Simulation summary

1. I2 Sr2 Te1 [P-3m1], -1% (0001) biaxial strain: vdW-DF-cx V/N 40.8 Å³/atom
2. AgMn2TlTe4 [I-42m]: HISS lowest zone-centre optic mode frequency (negative when imaginary) 39.76 1/cm
3. ordered Sr0.25Ca0.75Te [Cmmm]: DD-RSH-CAM theoretical energy band gap 2.77 eV
4. barium zirconium lead oxide (Ba3Zr2PbO9) [P-3m1]: GGA-PBEsol enthalpy of formation -2.85 eV/atom
5. GaAlPSb [Pmm2]: MS0 V/N 24.7 Å³/atom
6. yttrium zirconium boride (YZrB4) [P6/mmm], superlattice, 2/2 stacking: r²SCAN V/N 11.1 Å³/atom
7. cesium potassium gold arsenide (CsKAuAs) [Ama2], lattice fixed to that of RbKAuAs: GGA-PBEsol (remark: without LO-TO splitting) highest Γ-point phonon frequency 219 1/cm
8. titanium aluminum carbide (Ti3AlC) [Pm-3m], +2.4% (001) biaxial strain, out-of-plane dimension fixed: HSE03 theoretical energy band gap 0.00 eV
9. Cd1 Se2 Te4 Zn5 [P3m1]: LDA average electron effective mass 0.09 m_e
10. rocksalt MgSe [Fm-3m], uniaxially strained by -4.5% along [111]: GGA-PBEsol static dielectric constant ε_0 16.1
11. rutile GeO2 [P42/mnm], -0.75% (110) biaxial strain: r²SCAN out-of-plane strain normal to (110) 0.255 %
12. alpha-As2Te3, uniaxially strained by -1.5% along [001]: SCAN+rVV10 V/N 28.4 Å³/atom; vs observed: unstrained As2Te3 (C2/m): volume = 28.45 Å³/atom (diffraction)
13. SrLaAg2P2 [P-3m1]: PET-MAD-S 1.6 (machine-learned potential) (remark: without LO-TO splitting) highest Γ-point phonon frequency 234 1/cm
14. ordered Hf0.5Zr0.5O2 [Pmn21], uniaxially strained by +1.5% along [100]: HSE theoretical energy band gap 4.85 eV
15. intermetallic La3CuNi [Cmcm]: rev-vdW-DF2 (remark: doubtful: it includes the strain energy of another functional's geometry) ΔE_mix vs. I4/mmm La3Cu2 and I4/mmm La3Ni2 5.055 meV atom⁻¹
16. intermetallic LaCu [R-3m]: r²SCAN (remark: doubtful) mean carrier speed at the Fermi energy 2.752 10⁵ m/s, unscreened plasma energy averaged over polarisation directions 3.415 eV, Drude plasma frequency for light polarized in the basal plane 3.738 eV
17. cesium calcium tantalum oxide (CsCa2TaO5) [Immm]: HSE average electron effective mass 0.86 m_e
18. silver lead bromide (Ag2PbBr4) [C2/m], +0.75% (010) biaxial strain: GGA-PBEsol (remark: without LO-TO splitting) highest Γ-point phonon frequency 162 1/cm
19. rubidium lithium oxide (RbLiO) [F-43m]: DD-PBE0 threshold energy for strong absorption (10 per micrometer) 4.800 eV, R(589 nm) 7.197 %, refractive index n (λ = 589 nm) 1.733, optical extinction coefficient at a wavelength of 589 nm 0.000, refractive index n (λ = 193 nm) 2.045, optical extinction coefficient at a wavelength of 193 nm 0.912
20. cesium lead bromide (Cs2PbBr4) [C2/m], -1% (010) biaxial strain: GGA-PBEsol lowest zone-centre optic mode frequency (negative when imaginary) 36.50 1/cm, average ε_∞ 3.787, mean long-wavelength refractive index 1.946
21. delta-GaSe, uniaxially strained by +2% along [1-100]: HSE06+D3(BJ) theoretical minimum direct band gap 1.660 eV; vs observed: GaSe (P63mc): band gap = 2.3 eV (film, 3 layers, 77 K, scanning tunnelling spectroscopy)
22. B3 BeSe, +1.6% (110) biaxial strain: PET-OMat-S (machine-learned potential) E_strain 4.695 meV atom⁻¹, ⟨σ_∥⟩ (tension positive) 2.640 GPa
23. Ga2Al2TeSe5 [P1]: PET-MAD-S 1.6+D3(BJ) (machine-learned potential) transverse sound velocity v_t of the polycrystalline aggregate 2.186 km s⁻¹, elastic-constant Debye temperature T_D 243.2 K
24. zinc molybdenum oxide (ZnMoO4) [P21/c]: LDA theoretical minimum direct band gap 4.205 eV; vs observed: ZnMoO4 (wolframite, P2/c): band gap = 3.22 eV